First-principles data

r2SCAN predicts that Y2Rh3Ir3B (R3m) has a cell volume per atom of 15.2 Å3/atom.
r2SCAN gives TlAgSe (P4/nmm) a cell volume per atom of 25.9 Å3/atom. When TlAgSe (Pnma) is measured, the volume is 25.11 Å³/atom (diffraction).
r²SCANh predicts that KNaO (P-43m) has a cell volume per atom of 17.4 Å3/atom.
r2SCAN predicts that the copper gallium fluoride CuGaF₆ (P4₂nm) has a cell volume per atom of 11.3 Å3/atom.